Task: estimate the LDA result for Zn2STe (space group P3m1) (-0.75% biaxial strain in the (11-20) plane).
Answer: computed lowest direct bandgap 0.148 eV

Q: What does HSEsol give for cubic SrZrO3 (space group Pm-3m)?
A: The computed lowest direct bandgap is 5.213 eV.

Task: estimate the r²SCAN result for NbVO4 (space group Cmmm).
Answer: magnetization M 0.33 μB/atom

Q: What does PBE give for MgSiN2 (space group P3m1)?
A: The ΔH_f is -0.82 eV per atom.

Q: What does r²SCAN give for a 2D sheet of PtSnS4?
A: The ionization potential (IP) is 6.45 eV.

Q: What does MACE-MPA-0 (machine-learned potential) give for Y4Pd4AlBi (space group P4/m)?
A: The lowest q = 0 optical phonon frequency ν_opt (minus sign if imaginary) is 56.00 cm^-1.

Q: What does LDA give for ZnCdS2 (space group P3m1) (-3% biaxial strain in the (0001) plane)?
A: The V/N is 20.5 Å3/atom.

Q: What does HSE06@PBE give for KRbAs2F12 (space group P-1) (+1.6% biaxial strain in the (001) plane)?
A: The computed bandgap is 7.76 eV.

Q: What does EAM (force field) give for Fe2Pt2PdNi (space group Cm) (+1.2% uniaxial strain along [100])?
A: The E_strain is 0.504 meV/atom and the uniaxial stress (tension positive) is 1.108 GPa.

Q: What does MACE-MPA-0 (machine-learned potential) give for InAgI2 (space group I4/mcm) (-1% biaxial strain in the (110) plane)?
A: The V/N is 34.6 Å3/atom.

Task: estimate the LDA result for CdPbSe2 (space group R3m).
Answer: harmonic mean of the directional hole effective masses 0.519 mₑ

Q: What does PBEsol give for glaserite-type Cr2NaK3O8 (+3% uniaxial strain along [0001])?
A: The lowest q = 0 optical phonon frequency ν_opt (minus sign if imaginary) is 10.74 cm^-1, the mean clamped-ion dielectric constant is 2.823, the polarization-averaged long-wavelength refractive index is 1.680 and the Δn (n_e − n_o) is 0.002.
When unstrained Cr2NaK3O8 (hexagonal, P-3m1) is measured, the refractive index is 1.7278 (at 589 nm, in the basal plane).

Task: estimate the HSE06@PBE result for cubic BaF2 (-3% biaxial strain in the (110) plane).
Answer: computed lowest direct bandgap 8.818 eV
Measurements on unstrained BaF2 (Fm-3m) find a smallest direct gap of 11.0 eV (far-UV reflectance).

Q: What does LAK give for AlGaIn2As4 (space group Pm) (+3% biaxial strain in the (100) plane, other dimensions held)?
A: The computed lowest direct bandgap is 0.427 eV.

Task: estimate the r²SCAN result for MoZrV2Si4 (space group Pmm2).
Answer: V/N 14.8 Å3/atom

Task: estimate the LDA result for Fe3ReGe8 (space group C222).
Answer: ρ_calc 9.245 g/cm3, mean nearest-neighbour (NN) spacing 2.489 Å, a-axis lattice constant 4.952 Å, lattice constant b 8.236 Å, lattice parameter c 8.233 Å and average of the 10 shortest interatomic distances from the Re site 2.547 Å

Q: What does PBEsol give for TiHfO4 (space group Pc)?
A: The ρ_calc is 7.533 g/cm3, the mean nearest-neighbour (NN) spacing is 1.910 Å, the a-axis lattice constant is 4.927 Å, the lattice constant b is 4.942 Å, the lattice parameter c is 5.294 Å and the β angle of the conventional unit cell is 96.83 deg.
As measured, TiHfO4 (Pbcn) has a density of 7.21 g/cm³.

Q: What does r²SCAN give for GdLaSi4 (space group I-4m2)?
A: The magnetization M is 1.17 μB/atom.

Q: What does PBEsol give for HfGe3O8 (space group C2/m) (on the lattice of HfTi3O8)?
A: The mean nearest-neighbour (NN) spacing is 1.945 Å and the average of the 6 shortest interatomic distances from the Ge site is 1.959 Å.

Q: What does PBEsol give for Ag6CSe (space group P-6m2) (at 12 GPa)?
A: The density of states within about 0.2 eV of the Fermi energy is 0.271 states/eV per atom.

Task: estimate the PW91 result for Fe2Li2CS (space group P4mm).
Answer: density of states within about 0.2 eV of the Fermi energy 0.496 states/eV per atom

Task: estimate the PBEsol result for HfSiSe (space group P4/nmm).
Answer: lowest q = 0 optical phonon frequency ν_opt (minus sign if imaginary) 96.42 cm^-1

Task: estimate the SCAN result for GePb3 (space group P-4m2) (at 2 GPa).
Answer: density of states within about 0.2 eV of the Fermi energy 0.247 states/eV per atom

Task: estimate the PBEsol result for Pb2ZrHfO6 (space group I4mm).
Answer: electron effective mass 0.32 mₑ

Task: estimate the r²SCAN result for AgAu3Pd2 (space group C2/m) (+1% biaxial strain in the (001) plane).
Answer: a-axis lattice constant 5.021 Å, lattice constant b 8.723 Å, lattice parameter c 4.878 Å, ρ_calc 15.06 g/cm3, mean nearest-neighbour (NN) spacing 2.835 Å and shortest Au–neighbor distance in the first coordination shell 2.832 Å

Q: What does WC give for InAuCl4 (space group C2/m)?
A: The computed lowest direct bandgap is 0.833 eV.

Q: What does PBE give for CrFe11Si4 (space group R-3m)?
A: The V/N is 10.9 Å3/atom.

Q: What does EAM (force field) give for NiPtFe6 (space group P-6m2)?
A: The Hill-averaged shear modulus G_H is 33.91 GPa, the aggregate Young's modulus Y (VRH) is 94.24 GPa, the elastic modulus C11 is 185.7 GPa, the elastic modulus C12 is 152.5 GPa, the elastic modulus C13 is 84.81 GPa and the elastic modulus C33 is 266.5 GPa.

Q: What does PBE+D3 give for AlBN2 (space group P-6m2) (at 3 GPa)?
A: The V/N is 11.4 Å3/atom.

Task: estimate the PBEsol result for Ce2CuS4 (space group I4/mmm).
Answer: ΔH_f -1.42 eV per atom

Q: What does LAK give for SnInAg7Au (space group Pm)?
A: The ΔH_f is 0.06 eV per atom.

Q: What does PBE+D3(BJ) give for 3R-WS2 (space group R3m) (at 1.5 GPa) (remark: without LO-TO splitting)?
A: The highest Γ-point phonon frequency is 436 cm^-1.
Experimentally, WS2 (P63/mmc) has a highest zone-centre phonon of 438 cm⁻¹ (at 300 K, by infrared reflectance, on a pressed pellet).